hexagonal diamond silicon, +3% biaxial strain in the (10-10) plane by WC => calculated band gap 0.00 eV [lab value: unstrained Si (4-layer polytype, P63/mmc): band gap 1.2 eV (optical transmission)]
rocksalt calcium oxide, +3% uniaxial strain along [110] by DD-RSH-CAM => calculated band gap 6.86 eV [lab value: unstrained CaO (Fm-3m): band gap 6.9 eV (direct, from optical data)]